DFT results

HSE06+D3 gives InHf2C MAX phase a lattice parameter a of 3.277 Å and a unit-cell edge length c of 14.611 Å. As measured, it has a = 3.3, c = 14.73 Å (MAX phase).
r2SCAN0 gives cubic perovskite KMnF3 in Pm-3m an atomic volume of 14.4 A^3/atom. Measurements on KMnF3 (Pm-3m) find a volume of 14.68 Å³/atom (240 K, diffraction).
LC-ωPBE predicts that Cu3KS2 in C2/m (using the r²SCAN-relaxed structure) has a calculated band gap of 6.34 eV. In the lab, it shows a band gap of 1.46 eV (powder, UV-vis absorption).
vdW-DF3-opt2 predicts that cubic Sb2O3 has a lattice parameter a of 11.134 Å. As measured, Sb2O3 (Fd-3m) has a = 11.16 Å (D6_1 (cubic), diffraction).
r2SCAN+rVV10 gives B2 CoAl in Pm-3m a shear modulus (isotropic average) of 140 GPa, an isotropic modulus of elasticity E of 334 GPa, a Poisson coefficient ν in the isotropic approximation of 0.193, a C11 of 330 GPa, a C12 of 107 GPa and a C13 of 107 GPa. In the lab, it shows a Young's modulus of 300 GPa (B2, 250 K).
HSEsol predicts that delafossite CrCuO2 (remark: the highest of several in any direction) has a LO phonon frequency at Γ of 799 cm⁻¹.
DD-r2SCANH with spin-orbit coupling predicts that filled skutterudite Fe4CeP12 in Im-3 (using the r²SCAN-relaxed structure) has a calculated E_g^dir of 0.75 eV. Measurements on Fe4CeP12 (Im-3) find a band gap of 0.13 eV (filled skutterudite, single crystal, fit to activated behaviour).
HSEsol gives K2S in Fm-3m a lattice parameter a of 7.330 Å. In the lab, it shows a = 7.39 Å (fluorite, X-ray diffraction).
AM05 predicts that MgB4 in Pnma has an atomic volume of 8.8 A^3/atom. When it is measured, the volume is 9.04 Å³/atom (diffraction).
revTPSS predicts that Ni3Si in Pm-3m has a magnetization M of 0.00 μB/atom.
OFR2 predicts that L10 HgPt has a formation energy from the elements of -0.01 eV per atom.
r2SCAN+rVV10 predicts that L21 SnCuRh2 has a cohesive energy per atom of 5.20 eV per atom.
rev-vdW-DF2 predicts that Ir2S3 in Pbcn has a formation energy from the elements of -0.44 eV per atom. Measurements on Ir2S3 (Pbcn) find a formation enthalpy of -234 kJ/mol.
optB88-vdW gives NaInTe2 in I4/mcm a lattice parameter a of 8.334 Å and a unit-cell edge length c of 7.257 Å. Experiment gives it a = 8.33 Å.
revPBE+D3 predicts that CdEr2S4 spinel has a lattice parameter a of 11.063 Å. In experiments on it, a = 11.19 Å (spinel).
GGA-PBE predicts that γ'-MoBi2O6 has a calculated band gap of 2.68 eV. Experiment gives MoBi2O6 (orthorhombic Aurivillius, Pca21) a band gap of 2.54 eV (powder, UV-vis diffuse reflectance).
BLYP predicts that CaTe2O5 in P21/c has an ion-clamped dielectric constant of 3.43.
optB88-vdW predicts that NbF5 in C2/m has a lattice parameter a of 9.511 Å, a lattice parameter b of 14.365 Å, a unit-cell edge length c of 4.988 Å and an interaxial angle β of 98.01 deg. In the lab, it shows a = 9.627, b = 14.456, c = 5.128 Å (293 K, powder XRD, on the paper's own axes).
GGA-PBEsol gives NiGd in Cmcm (remark: in its own antiferromagnetic order) a magnetization M of 0.00 μB/atom. In experiments on it, the saturation moment per atom is 3.6 μB (orthorhombic CrB type, earlier magnetization measurement).
r2SCANh gives CdEuGeS4 in Ama2 (using the r²SCAN-relaxed structure) a calculated E_g^dir of 1.37 eV. In the lab, it shows a band gap of 2.5 eV.
vdW-DF2 predicts that Ga2EuSe4 in Fddd has a Eu spin magnetic moment m_s of 6.85 μ_B.
BEEF-vdW predicts that chalcopyrite-type SnZnP2 has an atomic volume of 23.5 A^3/atom.
PET-OMat, Reuss's bound at 300 K, on a structure that the potential relaxed and DFT didn't predicts that filled skutterudite Ru4LaP12 has a B_0 of 150 GPa. In the lab, it shows a bulk modulus of 172 GPa (powder, high-pressure synchrotron XRD).
rVV10 predicts that AlHfAu2 in Fm-3m has an atomic volume of 18.5 A^3/atom.
GGA-PBEsol gives cubic perovskite TiCaO3 a formation energy from the elements of -3.18 eV per atom. In the lab, TiCaO3 (Pnma) shows a formation enthalpy of -1661 kJ/mol (298 K, Kubaschewski's thermochemical tables).
B3LYP gives MgBr2 in P-3m1 (remark: it relaxed far from the starting structure) a calculated E_g^dir of 6.21 eV. Experiment gives MgBr2 (P-3m1) a band gap of 8.2 eV.
optB88-vdW predicts that Heusler SnMnCo2 has a magnetization M of 1.26 μB/atom. Measurements on it find a saturation moment per atom of 1.27 μB.
BLYP predicts that alpha-Zn2BaAs2 in Pnma has a lattice parameter a of 10.461 Å, a lattice parameter b of 4.372 Å and a unit-cell edge length c of 11.178 Å. In experiments on it, a = 10.01, b = 4.246, c = 10.91 Å (diffraction, on the paper's own axes).
revPBE gives Au2Sc in I4/mmm a lattice parameter a of 3.594 Å and a unit-cell edge length c of 8.876 Å. Experimentally, it has a = 3.508, c = 8.725 Å (MoSi2 type).
B3LYP predicts that B2 IrZr has a magnetization M of 0.10 μB/atom.
r2SCANh gives CuRb2Cl4 in Cmce a calculated E_g^dir of 2.61 eV.
r2SCAN0 gives La2O6S in C2/c a characteristic Debye temperature Θ of 395 K. Measurements on it find a Debye temperature of 360 K (powder, calorimetric, common value for Y, La and Eu compounds, +/-50 K, heat-pulse calorimetry).